Computed values

compound & space group & case & theory & remark & result & experiment \\
\hline
LaGe2SbTe5 & P3m1 & - & HSEsol & - & theoretical direct band gap 0.940 eV & - \\
SnPtS4 & - & sheet, on the lattice of SnPtSe4 & r²SCAN & - & theoretical direct band gap 1.882 eV & - \\
CoRuGeSi & Pmn2_1 & - & MACE-MPA-0 (machine-learned potential) & - & enthalpy of formation -0.38 eV atom⁻¹ & - \\
Ta3Nb3As2P4 & Cm & -1% (001) biaxial strain & PET-OMAD-S (machine-learned potential) & - & volume 15.9 Å^3/atom & - \\
SnSb & P-6m2 & - & MACE-MPA-0 (machine-learned potential) & - & volume 27.4 Å^3/atom & SnSb (Fm-3m): volume = 28.79 Å³/atom (diffraction) \\
cubic perovskite strontium zirconium oxide & - & - & GGA-PBE & - & compression modulus 152 GPa & SrZrO3 (Pnma): bulk modulus = 157 GPa (powder, quoted from McKnight et al. and Knight and Bull) \\
PtPdNi2 & Cm & spins ferromagnetic & GGA-PBEsol & - & volume 12.7 Å^3/atom & - \\
scandium indium nitride Sc5In2N7 & R-3m & +2.25% (0001) biaxial strain & PET-OMat-S (machine-learned potential) & - & volume 12.4 Å^3/atom & - \\
hafnium platinum selenide HfPtSe4 & C2/m & ε_biax = -2.4% in the (100) plane, all other strains zero & r2SCAN+D3(BJ) & - & ⟨d_NN⟩ 2.553 Å; minimum distance from Pt to its nearest neighbors 2.529 Å; longest Pt–neighbour distance in the first coordination sphere 2.550 Å & - \\
GeSiO4 & Cmmm & [100] axis strained uniaxially by +1% & GW (G0W0@PBE) & - & theoretical energy gap 4.98 eV & - \\
GeSi3O8 & P2/m & ε_biax = +3% in the (001) plane, all other strains zero & GGA-PBEsol & - & electron band mass 0.38 m0 & - \\
PbGe2Si5 & R3m & - & LAK & doubtful: it includes the strain energy of another functional's geometry & enthalpy of formation 0.22 eV atom⁻¹ & - \\
zinc tin trioxide & R32 & pressure: 7.5 GPa & r²SCAN & - & harmonic mean of the directional hole effective masses 1.650 m0 & - \\
indium(II) sulfide & I4/mcm & [110] axis strained uniaxially by -1.5% & LDA & - & strain-induced change in total energy 0.687 meV per atom; σ_uniaxial (tensile > 0) -0.599 GPa & - \\
Re2S3Se & P3m1 & - & PBE+D3(BJ) & - & average DOS within approximately ±0.2 eV of the Fermi level 0.775 states/eV per atom & - \\
SrC2N2Se2 & C2/c & in the unit cell of SrC2N2S2 & GGA-PBEsol & - & ⟨d_NN⟩ 1.558 Å; mean first-shell distance at the Se site 1.775 Å & - \\
CaFCl & P4/nmm & - & LDA & - & compression modulus 71 GPa & - \\
Cs3La3Si2Br4 & Cc & - & GGA-PBE & - & mean first-shell distance at the Br site 3.284 Å & - \\
4H-carborundum & - & +0.8% (11-20) biaxial strain & GGA-PBEsol & - & length of lattice vector a 3.100 Å; lattice parameter c 10.18 Å; D_calc 3.162 g/cm^3; ⟨d_NN⟩ 1.893 Å; minimum distance from Si to its nearest neighbors 1.892 Å; longest Si–neighbour distance in the first coordination sphere 1.911 Å & unstrained SiC (4-layer polytype, P63mc): density = 3.2 g/cm³ (ceramic, sintered, mixed 4H/6H, powder with 1.69 wt% O); unstrained SiC (4H, P63mc): a = 3.08 Å (may contain about 1 at% Al, X-ray diffraction) \\
TiGeO4 & Pmn2_1 & - & RPBE & - & theoretical energy gap 1.62 eV & - \\
Nb-Ru-Co-Al compound NbRuCoAl & P4mm & -2.4% (001) biaxial strain & GGA-PBE & - & volume 13.8 Å^3/atom & - \\
Hg2SSe & Cm & - & Stillinger-Weber (force field) & without LO-TO splitting & top zone-centre optical mode 342 cm⁻¹ & - \\
Nd-Pr-Co-Al compound Nd3Pr5CoAl3 & P6_3mc & - & GGA-PBE & - & volume 28.8 Å^3/atom & - \\
tin platinum sulfide SnPt2S6 & P-3m1 & ε_biax = +2% in the (0001) plane, all other strains zero & GLLB-SC & - & theoretical direct band gap 1.320 eV & - \\
Sr2TiNbO6 & I4/m & - & SevenNet-0 (machine-learned potential) & - & enthalpy of formation -3.00 eV atom⁻¹ & - \\
Pb2BiTaO6 & Pmm2 & - & r²SCAN & - & electron band mass 0.54 m0 & - \\
NaLiClBr & R3m & - & GW (G0W0@PBE) & - & theoretical direct band gap 7.004 eV & - \\
indium aluminum oxide InAlO3 & R32 & - & GGA-PBE & - & compression modulus 186 GPa & - \\
PdAgSn2Al2 & P-6m2 & - & PET-OMat-S (machine-learned potential) & - & G_Hill 10.78 GPa; Young's modulus (Voigt–Reuss–Hill average) 30.65 GPa; elastic tensor component C11 98.51 GPa; elastic tensor component C12 80.17 GPa; elastic tensor component C13 46.85 GPa; elastic tensor component C33 69.43 GPa & - \\
H2InTiO4 & Pm & - & MACE-MPA-0 (machine-learned potential) & - & G_Hill 60.41 GPa; Young's modulus (Voigt–Reuss–Hill average) 153.7 GPa; VRH Poisson's ratio 0.272; polycrystalline longitudinal sound velocity 6.292 km/s; transverse acoustic velocity v_T in polycrystalline form 3.522 km/s; θ_D from elastic constants 546.4 K & - \\
Al4TeSeS2 & P3m1 & - & HSE06@PBE & - & theoretical direct band gap 1.893 eV & - \\
Ba2Ni2VF12 & P-1 & - & PBE+U & - & enthalpy of formation -3.23 eV atom⁻¹ & - \\